Computed values

* (11$\bar{2}$0)-oriented β-NiS surface, 9.4 Å thick film: PBE calculated band-gap energy 0.00 eV [experiment: bulk NiS (hexagonal NiAs-type, low-temperature phase, P63/mmc): band gap = 0.15 eV (single crystal, optical reflectivity)]